DFT results

| compound | symmetry | case | method | result | lab value |
|---|---|---|---|---|---|
| cubic La₂CdTe₄ | Fd3̄m | - | HSE06 | calculated least direct gap 0.71 eV | - |
| rhombohedral Tl₂SnTe₂ | R3̄m | - | HSE06 | calculated least direct gap 0.52 eV | - |
| monoclinic K₃NCl₆ | C2/m | - | r2SCAN | calculated least direct gap 2.98 eV | - |
| orthorhombic TlIrTeCl₂ | Pnma | - | HSE06 | calculated least direct gap 2.45 eV | - |
| Cs2SnS2 | C2/m | - | HSE06 | calculated least direct gap 2.52 eV | - |
| orthorhombic Rb₂TaAgPo₄ | Fddd | - | HSE06 | calculated least direct gap 1.84 eV | - |
| tetragonal MgAl₂SnAs₄ | I4̄ | - | HSE06 | calculated least direct gap 1.51 eV | - |
| BeBrF | P212121 | - | HSE06 | calculated least direct gap 6.74 eV; density 3.08 g/cm³; energy above competing phases 44 meV/atom | - |
| Li4NbSe2Cl3 | R-3m | - | HSE06 | calculated least direct gap 1.59 eV | - |
| cubic CsLiSnF₆ | F4̄3m | - | r2SCAN+rVV10 | calculated least direct gap 6.19 eV | - |
| orthorhombic AuScF₄ | Imma | - | HSE06 | calculated least direct gap 2.58 eV | - |
| orthorhombic TlHfF₅ | Cmcm | - | HSE06 | calculated least direct gap 5.09 eV | - |
| cadmium silicon phosphide chalcopyrite | - | - | r2SCANh | calculated least direct gap 2.07 eV; density 3.97 g/cm³; energy above competing phases -128 meV/atom | smallest direct gap 2.71 eV (chalcopyrite, 90 K, thermoreflectance), density 4 g/cm³ (chalcopyrite) |
| cubic BaSrMgWO₆ | F4̄3m | - | HSE06 | calculated least direct gap 4.48 eV; density 6.84 g/cm³; energy above competing phases 10 meV/atom | - |
| trigonal SrZn₂N₂ | P3̄m1 | - | r2SCANh | calculated least direct gap 1.60 eV; density 6.13 g/cm³ | band gap 1.6 eV (powder) |
| trigonal KSbO₃ (potassium metaantimonate) | P3̄1m | - | r2SCAN | calculated least direct gap 3.69 eV | - |
| LiWS2 | P-1 | no spin | r2SCAN | calculated least direct gap 1.21 eV | - |
| Cs2CuBi | Cmcm | - | HSE06 | calculated least direct gap 1.35 eV | - |
| monoclinic ZnInSnN₃ | Cc | - | HSE06 | calculated least direct gap 1.04 eV | - |
| SiI3 | R-3 | - | HSE06 | calculated least direct gap 3.85 eV | - |
| Cu2HgS2 | C2/m | - | HSE06 | calculated least direct gap 1.92 eV | - |
| orthorhombic Lu₃GaO₆ | Cmc2₁ | - | HSE06 | calculated least direct gap 5.23 eV | - |
| hexagonal PH₄Cl | P6₃mc | - | r2SCAN+D4 | calculated least direct gap 4.28 eV | - |
| cubic Cs₂KYCl₆ | Fm3̄m | - | r2SCAN0 | calculated least direct gap 7.64 eV; density 2.89 g/cm³; energy above competing phases 9 meV/atom | - |
| orthorhombic Li₄PbO₄ (lithium orthoplumbate) | Cmcm | - | HSE06 | calculated least direct gap 3.01 eV | - |
| tetragonal LaBi₂O₄Cl | P4/mmm | - | HSE06+D3 | calculated least direct gap 2.69 eV; calculated band gap with spin-orbit coupling 1.96 eV; density 8.02 g/cm³; energy above competing phases -51 meV/atom | LaBi2O4Cl (P21/c): band gap 2.79 eV (powder, optical absorption edge) |
| α-tin selenide | Pnma | - | HSE06 | calculated least direct gap 1.02 eV | smallest direct gap 1.2 eV (orthorhombic, 300 K) |
| hexagonal Y₂(OH)₃F₃ | P6̄ | - | r2SCAN+rVV10 | calculated least direct gap 5.69 eV | - |
| rhombohedral NaSbN₂ | R3̄m | - | HSE06 | calculated least direct gap 3.15 eV | - |
| hexagonal RhTeI | P6₃mc | - | HSE06 | calculated least direct gap 1.62 eV | - |
| tetragonal Bi₂HgO₂Se₂ | P4̄m2 | - | HSE06+D3 | calculated least direct gap 1.95 eV; density 9.63 g/cm³; energy above competing phases 21 meV/atom | - |
| bunsenite (nickel oxide) | - | - | HSE06 | calculated least direct gap 4.99 eV; density 6.82 g/cm³ | density 6.8 g/cm³ (theoretical density); NiO (R-3m): band gap 4.0 eV (powder, O K-edge x-ray emission and absorption) |